How well do first-principles methods describe WS8Cl6 (P-1)?

Volume
- calculated, r2SCAN+rVV10: 25.12 Å³/atom
- measured: 25.84 Å³/atom (diffraction)